crystal & space group & system & method & remark & result & measured \\
\hline
WMoO$_6$ & P4mm & uniaxial strain ∥ [100]: -0.8% & GGA-PBE & - & crystal density 5.386 g/cm3; ⟨d$_{NN}$⟩ 1.813 angstrom; distance from oxygen to the closest atom in its first coordination shell 1.708 angstrom; maximum first-shell bond length around oxygen 1.905 angstrom; average Poisson strain 0.358 % & - \\
Sr$_2$ZrMoO$_6$ & P4/mmm & - & GGA-PBEsol & - & crystal density 5.778 g/cm3; ⟨d$_{NN}$⟩ 2.173 angstrom; lattice parameter a 4.022 angstrom; unit-cell edge length c 8.144 angstrom; ⟨d⟩ from the Mo site to its 6 NNs 2.007 angstrom & - \\
K$_2$SnBr$_3$I$_3$ & Fmm2 & - & GGA-PBE & - & crystal density 3.722 g/cm3; ⟨d$_{NN}$⟩ 3.008 angstrom; lattice parameter a 10.96 angstrom; unit-cell edge length c 11.43 angstrom; ⟨d⟩ from the K site to its 12 NNs 4.013 angstrom & - \\
SiC & Imm2 & - & rev-vdW-DF2 & - & crystal density 2.604 g/cm3; ⟨d$_{NN}$⟩ 1.773 angstrom; lattice parameter a 2.704 angstrom; unit-cell edge length b 3.037 angstrom; unit-cell edge length c 18.68 angstrom; avg. 1NN shell distance (Si site) 1.895 angstrom & SiC (phase not stated): density = 3.2 g/cm³ (fibre) \\
YScIn$_2$N$_4$ & Cm & - & r²SCAN & - & crystal density 6.757 g/cm3; ⟨d$_{NN}$⟩ 2.296 angstrom; lattice parameter a 11.00 angstrom; unit-cell edge length b 3.328 angstrom; unit-cell edge length c 5.710 angstrom; interaxial angle β in the conventional cell 99.33 degrees & - \\
cubic CsPbCl$_3$ & - & under biaxial strain of +1.6% in the (001) plane & GGA-PBE & - & crystal density 3.846 g/cm3; ⟨d$_{NN}$⟩ 3.117 angstrom; distance from cesium to the closest atom in its first coordination shell 4.071 angstrom; maximum first-shell bond length around cesium 4.113 angstrom; out-of-plane strain ε$_⊥$ for the (001) orientation -0.502 % & unstrained CsPbCl3 (cubic perovskite, Pm-3m): density = 4.168 g/cm³ (323 K, X-ray) \\
CdZnSeTe & Ima2 & - & GGA-PBE & - & crystal density 5.389 g/cm3; ⟨d$_{NN}$⟩ 2.609 angstrom; lattice parameter a 8.715 angstrom; unit-cell edge length b 8.709 angstrom; unit-cell edge length c 12.48 angstrom & - \\
CuBiTe$_2$ & P-4m2 & - & GGA-PBEsol & - & crystal density 6.635 g/cm3; ⟨d$_{NN}$⟩ 2.680 angstrom; lattice parameter a 4.488 angstrom; unit-cell edge length c 6.558 angstrom; ⟨d⟩ from the Bi site to its 4 NNs 3.035 angstrom & - \\
ScSn$_3$Si$_4$ & Pm-3m & under biaxial strain of -0.75% in the (001) plane & GGA-PBE & - & crystal density 4.835 g/cm3; ⟨d$_{NN}$⟩ 2.794 angstrom; distance from scandium to the closest atom in its first coordination shell 2.794 angstrom; maximum first-shell bond length around scandium 2.824 angstrom; out-of-plane strain ε$_⊥$ for the (001) orientation 0.316 % & - \\
NbAl$_5$ & P6$_3$22 & - & GGA-PBE & - & crystal density 3.850 g/cm3; ⟨d$_{NN}$⟩ 2.810 angstrom; lattice parameter a 5.007 angstrom; unit-cell edge length c 9.050 angstrom; ⟨d⟩ from the Nb site to its 12 NNs 2.849 angstrom & - \\
Pb$_2$ZrSnO$_6$ & P4mm & - & GGA-PBE & - & crystal density 8.198 g/cm3; ⟨d$_{NN}$⟩ 2.159 angstrom; lattice parameter a 5.864 angstrom; unit-cell edge length c 4.244 angstrom; shortest Pb nearest-neighbor distance 2.608 angstrom & - \\
LuTaO$_4$ & Pmn2$_1$ & - & GGA-PBEsol & - & crystal density 5.545 g/cm3; ⟨d$_{NN}$⟩ 1.929 angstrom; lattice parameter a 3.966 angstrom; unit-cell edge length b 6.472 angstrom; unit-cell edge length c 9.797 angstrom; ⟨d⟩ from the Lu site to its 5 NNs 2.140 angstrom & LuTaO4 (phase not stated): density = 9.75 g/cm³ \\
InGa$_2$N$_2$As & Cm & - & r²SCAN & - & crystal density 6.184 g/cm3; ⟨d$_{NN}$⟩ 2.073 angstrom; lattice parameter a 11.61 angstrom; unit-cell edge length b 3.566 angstrom; unit-cell edge length c 5.086 angstrom; interaxial angle β in the conventional cell 114.4 degrees & - \\
SnPbS2 & P4/mmm & - & r²SCAN & - & crystal density 6.314 g/cm3; ⟨d$_{NN}$⟩ 2.949 angstrom; lattice parameter a 4.170 angstrom; unit-cell edge length c 5.897 angstrom; ⟨d⟩ from the Pb site to its 6 NNs 2.949 angstrom & SnPbS2 (teallite, Pnma): density = 6.4 g/cm³ \\
rutile IrO$_2$ & - & - & GGA-PBE & - & crystal density 11.42 g/cm3; ⟨d$_{NN}$⟩ 1.975 angstrom; lattice parameter a 4.529 angstrom; unit-cell edge length c 3.180 angstrom; ⟨d⟩ from the Ir site to its 6 NNs 1.997 angstrom & density = 11.72 g/cm³ (tetragonal), a = 4.49, c = 3.14 Å (rutile) \\
SiBr$_4$ & P-43m & - & r2SCAN+D3(BJ) & - & crystal density 3.263 g/cm3; ⟨d$_{NN}$⟩ 2.193 angstrom; lattice parameter a 5.614 angstrom; ⟨d⟩ from the Si site to its 4 NNs 2.193 angstrom & SiBr4 (phase not stated): density = 3.292 g/cm³ (202 K) \\
InAlSe3 & R-3 & - & r²SCAN & - & crystal density 5.450 g/cm3; ⟨d$_{NN}$⟩ 2.572 angstrom; lattice parameter a 6.648 angstrom; unit-cell edge length c 18.09 angstrom; ⟨d⟩ from the Se site to its 3 NNs 2.599 angstrom & - \\
CrMoN$_2$ & P-6m2 & - & GGA-PBEsol & not the ground state & crystal density 8.162 g/cm3; ⟨d$_{NN}$⟩ 2.069 angstrom; lattice parameter a 2.820 angstrom; unit-cell edge length c 5.198 angstrom; ⟨d⟩ from the Cr site to its 6 NNs 2.054 angstrom & - \\
Ga$_3$InO$_6$ & Cm & - & GGA-PBE & - & crystal density 5.904 g/cm3; ⟨d$_{NN}$⟩ 1.933 angstrom; lattice parameter a 12.55 angstrom; unit-cell edge length b 3.164 angstrom; unit-cell edge length c 6.148 angstrom; interaxial angle β in the conventional cell 104.6 degrees & - \\
BaSrCdAs$_2$ & P3m1 & - & GGA-PBEsol & - & crystal density 5.420 g/cm3; ⟨d$_{NN}$⟩ 2.980 angstrom; lattice parameter a 4.610 angstrom; unit-cell edge length c 8.109 angstrom; ⟨d⟩ from the Cd site to its 3 NNs 2.750 angstrom & - \\
rutile GeO$_2$ & - & - & LDA & - & crystal density 6.303 g/cm3; ⟨d$_{NN}$⟩ 1.873 angstrom; lattice parameter a 4.384 angstrom; unit-cell edge length c 2.868 angstrom; ⟨d⟩ from the Ge site to its 6 NNs 1.880 angstrom & density = 6.239 g/cm³ (tetragonal, 298 K), a = 4.396 Å (298 K, X-ray powder diffraction) \\
ZrSi5N8 & I-4 & - & GGA-PBE & - & crystal density 3.802 g/cm3; ⟨d$_{NN}$⟩ 1.768 angstrom; lattice parameter a 6.715 angstrom; unit-cell edge length c 6.659 angstrom; ⟨d⟩ from the Zr site to its 4 NNs 2.010 angstrom & - \\
GaInO3 & R-3c & - & GGA-PBE & - & crystal density 6.891 g/cm3; ⟨d$_{NN}$⟩ 2.023 angstrom; lattice parameter a 5.384 angstrom; unit-cell edge length c 13.39 angstrom; ⟨d⟩ from the Ga site to its 6 NNs 2.010 angstrom & - \\
Eu$_3$FeO & Pm-3m & - & GGA-PBE & - & crystal density 7.271 g/cm3; ⟨d$_{NN}$⟩ 2.674 angstrom; lattice parameter a 4.940 angstrom; ⟨d⟩ from the Fe site to its 12 NNs 3.493 angstrom & - \\